Lu8Te (P-62m): theory against experiment

### Lattice constant a
| source | value | notes |
|---|---|---|
| r2SCAN | 8.949 Å | calculated |
| measured | 9 Å | diffraction |

### Lattice constant c
| source | value | notes |
|---|---|---|
| r2SCAN | 3.69 Å | calculated |
| measured | 3.687 Å | diffraction |

### Volume
| source | value | notes |
|---|---|---|
| SevenNet-0 (machine-learned potential) | 28.85 Å³/atom | calculated |
| r2SCAN+rVV10 | 27.93 Å³/atom | calculated |
| PET-OMat-S (machine-learned potential) | 28.84 Å³/atom | calculated |
| PBE | 28.72 Å³/atom | calculated |
| r2SCAN | 28.41 Å³/atom | calculated |
| measured | 28.74 Å³/atom | diffraction |